First-principles data

Crystal	Symmetry	Method	Result	experimental value
monoclinic ZrCu<sub>2</sub>GeO<sub>6</sub>	#13	r2SCAN	theoretical minimum vertical gap between the valence and conduction bands 0.92 eV	-
tetragonal ordered Ta<sub>0.5</sub>Nb<sub>0.5</sub>O<sub>2</sub>	#109	HSE06	theoretical minimum vertical gap between the valence and conduction bands 1.41 eV	-
monoclinic MoCa<sub>3</sub>O<sub>5</sub>	#15	r2SCAN	theoretical minimum vertical gap between the valence and conduction bands 0.50 eV	-
triclinic NbMg<sub>3</sub>O<sub>5</sub>	#1	r2SCAN	theoretical minimum vertical gap between the valence and conduction bands 1.48 eV	-
monoclinic Na<sub>21</sub>CaZr<sub>12</sub>O<sub>37</sub>N	#8	HSE06	theoretical minimum vertical gap between the valence and conduction bands 4.35 eV; calculated density 4.00 g cm⁻³; E<sub>hull</sub> (compound itself excluded from the hull) 57 meV per atom	-
SiI3	R-3	HSE06	theoretical minimum vertical gap between the valence and conduction bands 3.92 eV	-
orthorhombic Ta<sub>2</sub>HfSrO<sub>6</sub>	#47	r²SCANh	theoretical minimum vertical gap between the valence and conduction bands 0.62 eV; calculated density 9.42 g cm⁻³; E<sub>hull</sub> (compound itself excluded from the hull) 54 meV per atom	-
Cu3MoO6	C2/c	r2SCAN	theoretical minimum vertical gap between the valence and conduction bands 0.83 eV	-
hexagonal VCsF<sub>3</sub>	#194	HSE06	theoretical minimum vertical gap between the valence and conduction bands 3.99 eV	-
triclinic TiScMnO<sub>5</sub>	#2	r²SCAN+U	theoretical minimum vertical gap between the valence and conduction bands 2.48 eV	-
orthorhombic MgSiO<sub>3</sub>	#51	HSE06	theoretical minimum vertical gap between the valence and conduction bands 6.59 eV	MgSiO3 (enstatite, Pbca): band gap = 8.8 eV (300 K, normal-incidence specular reflectance)
triclinic VCrF<sub>7</sub>	#2	r²SCAN+U+rVV10	theoretical minimum vertical gap between the valence and conduction bands 2.13 eV	-
Mg19C3N7S2I	P63/mmc	r2SCAN	theoretical minimum vertical gap between the valence and conduction bands 1.22 eV	-
rhombohedral Ga<sub>3</sub>FeO<sub>6</sub>	#160	HSE06	theoretical minimum vertical gap between the valence and conduction bands 3.04 eV	Ga1.5Fe0.5O3 (alloy, C2/m): smallest direct gap = 3.68 eV (film, doped, optical transmission)
cubic Cd<sub>4</sub>P<sub>2</sub>I<sub>3</sub>	#205	HSE06	theoretical minimum vertical gap between the valence and conduction bands 2.60 eV	-
cubic AgCs<sub>2</sub>I	#225	r2SCAN	theoretical minimum vertical gap between the valence and conduction bands 2.42 eV	-
orthorhombic TlGeSe<sub>3</sub>	#61	r2SCAN	theoretical minimum vertical gap between the valence and conduction bands 1.34 eV	-
MnInF3	P213	r²SCANh	theoretical minimum vertical gap between the valence and conduction bands 3.91 eV; calculated density 4.71 g cm⁻³; E<sub>hull</sub> (compound itself excluded from the hull) 99 meV per atom	-
tetragonal MnLiAs	#129	HSE06	theoretical minimum vertical gap between the valence and conduction bands 1.82 eV	-
orthorhombic ordered Cs<sub>0.75</sub>Na<sub>0.25</sub>Ge<sub>0.5</sub>Si<sub>0.5</sub>	#62	r²SCANh	theoretical minimum vertical gap between the valence and conduction bands 2.08 eV; theoretical band gap including spin-orbit coupling 2.08 eV; calculated density 3.45 g cm⁻³	-
orthorhombic BiZnCs	#63	HSE06	theoretical minimum vertical gap between the valence and conduction bands 1.31 eV; theoretical band gap including spin-orbit coupling 1.12 eV	-
monoclinic CmSI	#14	HSE06	theoretical minimum vertical gap between the valence and conduction bands 3.14 eV	-
Rb4Ti2NH2OF15	P1	HSE06	theoretical minimum vertical gap between the valence and conduction bands 4.65 eV	-
tetragonal RuBaKH<sub>6</sub>	#119	HSE06	theoretical minimum vertical gap between the valence and conduction bands 2.14 eV	-
NaTi(CN2)2	Pbcn	r2SCAN	theoretical minimum vertical gap between the valence and conduction bands 0.24 eV	-
BaFe2O4	P63	HSE06	theoretical minimum vertical gap between the valence and conduction bands 4.62 eV	-
orthorhombic In<sub>2</sub>NiCaO<sub>5</sub>	#55	r²SCAN+U	theoretical minimum vertical gap between the valence and conduction bands 2.29 eV	-
monoclinic BaSiAs<sub>2</sub>S<sub>6</sub>	#14	r2SCAN	theoretical minimum vertical gap between the valence and conduction bands 2.05 eV	-
trigonal Sr<sub>2</sub>BaAs<sub>2</sub>	#164	r2SCAN	theoretical minimum vertical gap between the valence and conduction bands 1.79 eV	-
kyanite (Al<sub>2</sub>SiO<sub>5</sub>)	#2	HSE06	theoretical minimum vertical gap between the valence and conduction bands 7.83 eV; calculated density 3.67 g cm⁻³; E<sub>hull</sub> (compound itself excluded from the hull) 12 meV per atom	band gap = 9.4 eV (kyanite, 300 K, normal-incidence specular reflectance), density = 3.6 g/cm³ (kyanite, from specific gravity)
orthorhombic Cs<sub>4</sub>PH<sub>2</sub>I<sub>3</sub>	#42	HSE06	theoretical minimum vertical gap between the valence and conduction bands 3.19 eV	-
CsAs2Cl7	Pnma	r2SCAN	theoretical minimum vertical gap between the valence and conduction bands 3.78 eV	-